DFT results

With r2SCAN meta-GGA, we obtain for In2AlP2As (P3m1) a calculated minimum direct energy gap of 1.063 eV.
Calculations on Ga2O3 (C2/m) with DFT (PBEsol) yield an effective mass of electrons of 0.24 m₀. As measured, Ga2O3 (beta, monoclinic, C2/m) has an electron mass of 0.28 m_e.
With PET-MAD-S 1.6 (machine-learned potential), we obtain for K2Au2HfTe4 (C222) a cell volume per atom of 32.3 Å^3/atom.
Calculations on NbTiMoS6 (P3m1) (biaxially strained by +2% in the (0001) plane, cell otherwise fixed) with MS-PBEl (remark: doubtful: the average over energy may be far from the value at the Fermi level itself, and can even change the other way) yield a near-Fermi-level density of states (DOS, window half-width ≈ 0.2 eV) of 0.450 states/eV per atom.
Calculations on Co2CuAl4 (R-3m) with PBEsol+DMFT yield a largest long-lived d-shell local moment in the paramagnetic state of 0.081 μB, a largest instantaneous d-shell moment m_inst of 1.297 μB and a quasiparticle mass renormalization of 1.222.
With r2SCAN meta-GGA, we obtain for ZnS (P3m1) ((10-10) biaxial strain, ε = +1%) a cell volume per atom of 19.8 Å^3/atom. As measured, unstrained ZnS (4-layer polytype, P63mc) has a volume of 19.81 Å³/atom (diffraction).
Calculations on Co4Ga (I4/m) with HSE06 hybrid DFT yield a near-Fermi-level density of states (DOS, window half-width ≈ 0.2 eV) of 0.290 states/eV per atom, a DOS spin polarization near EF of -23.89 % and a maximum spin magnetic moment on a single atom of 1.767 μB.
With HSE06+D3, we obtain for MoCl6 (P-31m) a calculated minimum direct energy gap of 2.105 eV and a hole eff. mass (directional harmonic avg.) of 2.381 m₀.